First-principles data

GeSb2Te4, sheet
functional: DFT-LDA
computed Eg (direct): 0.541 eV

h-scandium nitride
functional: r²SCAN+rVV10
computed Eg (direct): 1.536 eV
measured: ScN (rock-salt, Fm-3m): smallest direct gap 2.1 eV

potassium hexahydridoplatinate (K2PtH6) (No. 225)
functional: GGA-PBE
electron band mass: 0.59 m₀

La2 O6 Pb1 Ti1 (No. 148)
functional: r²SCAN
mh* (harmonic average over directions): 0.836 m₀

C3 Si1 (No. 25), pressurized to 2 GPa
functional: DFT-LDA
computed VBM–CBM gap: 0.0 eV

Ba1 Ge2 Mg1 O8 Sr2 (No. 164)
functional: GLLB-SC
electron band mass: 0.46 m₀

TlGaSeTe (P-3m1)
functional: PBE+D3(BJ)
density: 6.721 g/cm³
mean nearest-neighbour distance: 2.659 Å
lattice parameter along the a axis: 4.064 Å
unit-cell edge length c: 16.61 Å
mean distance between the thallium site and the 4 closest atoms: 2.808 Å

CdHgS2 (Pmm2), -2% biaxial strain in the (100) plane
functional: GGA-PBE
ΔE vs. the undeformed cell: 5.704 meV/atom
avg. in-plane stress (+ = tension): -1.618 GPa

BaEuZr2O6 (P4/mmm)
functional: GGA-PBEsol
E_f: -3.3 eV per atom

Nb6RhPt (P4/mmm)
functional: PET-MAD-S 1.6 (machine-learned potential)
lowest zone-center optical phonon frequency (negative if imaginary): 31.19 cm⁻¹

Nb1 W2 (No. 69)
functional: PET-OMat-S (machine-learned potential)
E_f: 0.0 eV per atom

InGe (P63/mmc)
functional: GGA-PBEsol
D(E) averaged from about 0.2 eV below to about 0.2 eV above EF: 0.468 states/eV per atom

cadmium bromide (CdBr2), two-dimensional (2D) nanosheet, constrained to the CdCl2 lattice
functional: HSE06@PBE
computed Eg (direct): 4.421 eV

B1 gadolinium nitride, pressurized to 4 GPa
functional: SevenNet-l3i5 (machine-learned potential)
volume: 15 Å^3/atom
measured: GdN (Fm-3m) at ambient pressure: volume 15.62 Å³/atom (diffraction)

L10 FePd (P4/mmm)
functional: EAM (force field)
second-order elastic constant C44: 85.22 GPa

Hf1 Si2 Ti1 (No. 26)
functional: DFT-LDA
D(E) averaged from about 0.2 eV below to about 0.2 eV above EF: 0.286 states/eV per atom